DFT results

Experiment gives CuCl (F-43m) a formation enthalpy of -137.2 kJ/mol. When nantokite (copper(I) chloride) is calculated with vdW-DF-cx, the ΔHf is -0.46 eV/atom.
We ran B3LYP on Hf5Sn3 (P63/mcm) and found that its ΔHf is -0.28 eV/atom.
We ran r2SCAN+rVV10 on URu2Si2 (I4/mmm) and found that its ΔHf is -0.81 eV/atom.
Experimentally, FeB (Pnma) has a formation enthalpy of -71.1 kJ/mol (orthorhombic, 298.15 K). We ran PBE on β-FeB (Pnma) and found that its ΔHf is -0.38 eV/atom.
Measurements on HgCl2 (Pnma) find a formation enthalpy of -55 kcal/mol (HgCl2 type, 298 K). We ran revPBE on mercuric chloride (Pnma) (remark: it relaxed far from the starting structure) and found that its ΔHf is -0.60 eV/atom.
When ErBiW2O9 (Pnma) is calculated with PBE0, the ΔHf is -2.34 eV/atom.
In experiments on Sb2Te3 (R-3m), the formation enthalpy is -56.5 kJ/mol (rhombohedral, 298 K). We ran r2SCAN on rhombohedral antimony telluride and found that its ΔHf is -0.13 eV/atom.
We ran revPBE on ordered scheelite-type bismuth iron molybdate and found that its ΔHf is -1.50 eV/atom.
In experiments on Zn4Si2O7(OH)2·H2O (Imm2), the formation enthalpy is -3865 kJ/mol for Zn4Si2H4O10 (298.15 K, melt solution calorimetry). When Zn4Si2O7(OH)2·H2O (Imm2) is calculated with PBE, the ΔHf is -1.72 eV/atom.
When HgF2 (Fm-3m) is measured, the formation enthalpy is -400 kJ/mol (298 K). We ran LAK on mercuric fluoride (Fm-3m) and found that its ΔHf is -1.70 eV/atom.
Measurements on YbCl2 (Pbca) find a formation enthalpy of -772 kJ/mol (orthorhombic). We ran PBEsol on ytterbium(II) chloride (Pbca) and found that its ΔHf is -2.32 eV/atom.
When 211 MAX phase chromium aluminum carbide is calculated with OFR2, the ΔHf is -0.23 eV/atom.
When HoPO4 (I41/amd) is measured, the formation enthalpy is -1972 kJ/mol (powder, 298.15 K, oxide-melt solution calorimetry). When HoPO4 (I41/amd) is calculated with PBEsol, the ΔHf is -3.14 eV/atom.
In the lab, H4B2O4 (phase not stated) shows a formation enthalpy of -335.6 kcal/mol (single crystal, 298 K, reaction calorimetry). When tetrahydroxydiboron (P21/c) is calculated with PET-OMATPES (a learned potential that was trained on r2SCAN), at its own relaxed structure and not DFT's, the ΔHf is -1.41 eV/atom.
Experimentally, RuAl (Pm-3m) has a formation enthalpy of -120 kJ/mol. We ran revTPSS on CsCl-type ruthenium aluminide and found that its ΔHf is -0.63 eV/atom.
We ran r2SCANh on BaNd2CuO5 (P4/mbm) and found that its ΔHf is -2.90 eV/atom.
We ran RPBE on thallium bismuth telluride (R-3m) and found that its ΔHf is -0.33 eV/atom.
We ran LAK on joegoldsteinite (manganese thiochromite) and found that its ΔHf is -1.17 eV/atom.
We ran r2SCAN on huntite-type gadolinium iron borate and found that its ΔHf is -2.40 eV/atom.
We ran revPBE on ZrAu2 (I4/mmm) and found that its ΔHf is -0.59 eV/atom.
We ran revPBE+D3 on CsCeCdSe3 (Cmcm) and found that its ΔHf is -1.28 eV/atom.
In experiments on GdPt (Pnma), the formation enthalpy is -218.6 kJ/mol (powder, direct synthesis calorimetry). We ran r2SCAN, corrected for spin-orbit coupling on GdPt (Pnma) and found that its ΔHf is -1.25 eV/atom.
We ran RPBE on Na3Li(SO4)2·6H2O (R3c) and found that its ΔHf is -1.26 eV/atom.
When Pd3Si (Pnma) is measured, the formation enthalpy is -253 kJ/mol (298 K). When cementite-type Pd3Si is calculated with r2SCAN, the ΔHf is -0.60 eV/atom.
When half-Heusler HfNiSn (F-43m) is calculated with PBEsol, the ΔHf is -0.67 eV/atom.
As measured, Bi2O3 (P21/c) has a formation enthalpy of -574 kJ/mol, or -1.19 eV/atom (monoclinic, 298 K). When alpha-bismuth oxide is calculated with LDA, the ΔHf is -1.46 eV/atom.
When Ce3Pd3Bi4 (I-43d) is calculated with r2SCAN+D3, the ΔHf is -0.89 eV/atom.
We ran vdW-DF3-opt2 on NaOsO3 (Pnma) and found that its ΔHf is -1.42 eV/atom.
In experiments on KF (Fm-3m), the formation enthalpy is -134.46 kcal/mol (rock-salt). When KF (Fm-3m) is calculated with PBEsol, the ΔHf is -2.72 eV/atom.
We ran r2SCAN+D4 on half-Heusler MnNiSb (F-43m) and found that its ΔHf is -0.39 eV/atom.
In the lab, NbSi2 (P6222) shows a formation enthalpy of -138 kJ/mol (298 K). We ran LAK on C40 NbSi2 (P6222) and found that its ΔHf is -0.46 eV/atom.
When Ba3Er2P4S16 (Pbcn) is calculated with PBE, the ΔHf is -1.19 eV/atom.